Simulation summary

When Cu2ZnGeTe4 in I-42m, tetragonal (ε = -4.5% along [110], all other strain components zero) is calculated with HISS, the computed minimum direct energy gap is 0.808 eV, the ΔE vs. the undeformed cell is 18.05 meV/atom and the σ (uniaxial, tension positive) is -4.956 GPa.
We ran DFT-PBEsol on CsRb2MgCl5 in Immm, orthorhombic (lattice fixed to that of CsRb2MgBr5) and found that its computed minimum direct energy gap is 4.204 eV.
We ran DFT-PBEsol on KMg4Sb3 in P4/mmm, tetragonal and found that its computed minimum direct energy gap is 0.950 eV.
When magnesite (magnesium carbonate) (-1.5% (0001) biaxial strain) is calculated with HSE06@PBE, the computed minimum direct energy gap is 7.634 eV.
We ran DFT-HSE06 on indium monosulfide in Pnnm, orthorhombic (+1.6% (001) biaxial strain) (remark: doubtful: the result may owe much to the strain of another method's geometry) and found that its computed minimum direct energy gap is 2.471 eV. Experimentally, unstrained InS (Pnnm) has a smallest direct gap of 2.44 eV (single crystal, 300 K, optical measurements).
When ZnGa2GeN4 in Pmm2 is calculated with optB88-vdW, the computed minimum direct energy gap is 0.594 eV. Measurements on ZnGa2GeN4 (alloy, P63mc) find a band gap of 3.02 eV.
When silicon carbide in P-6m2, hexagonal (uniaxial strain ∥ [11-20]: -0.5%) is calculated with ωB97X, the computed minimum direct energy gap is 7.363 eV. Experimentally, unstrained SiC (cubic, F-43m) has a smallest direct gap of 6.0 eV (300 K).
We ran DSH on CuPN2 in I-42d, tetragonal (uniaxial strain ∥ [001]: +0.8%) and found that its computed minimum direct energy gap is 4.533 eV.
We ran DFT-HSE06 on KTlAgTaSe4 in I222, orthorhombic and found that its computed minimum direct energy gap is 2.726 eV and its directional harmonic mean hole mass ⟨1/mh*⟩⁻¹ is 0.923 m_e.
We ran r²SCAN+D3(BJ) on AcScTeO6 in P312 and found that its computed minimum direct energy gap is 3.688 eV.
When tellurium trioxide in R-3c, rhombohedral (under 4 GPa) is calculated with HSEsol, the computed minimum direct energy gap is 3.112 eV.
When BaZnAsH in P3m1 (on the lattice of BaZnPH) is calculated with DSH, the computed minimum direct energy gap is 2.445 eV.
We ran M06-2X on BaSr2Tl3S3Cl3 in Cm and found that its computed minimum direct energy gap is 5.387 eV.
We ran DFT-PBEsol on Ca4PbTe5 in I4/mmm, tetragonal (strained +3.6% in shear between [100] and [001]) and found that its computed minimum direct energy gap is 1.224 eV.
When strontium metatantalate in C2/m, monoclinic (strained +3.6% in shear between [100] and [010]) is calculated with r²SCAN+D3(BJ)+SOC, the computed minimum direct energy gap is 4.665 eV. Experiment gives unstrained SrTa2O6 (orthorhombic, Pnma) a band gap of 4.4 eV.
When Cs2Ag3H5 in C2/m, monoclinic is calculated with optB86b-vdW, the computed minimum direct energy gap is 1.597 eV.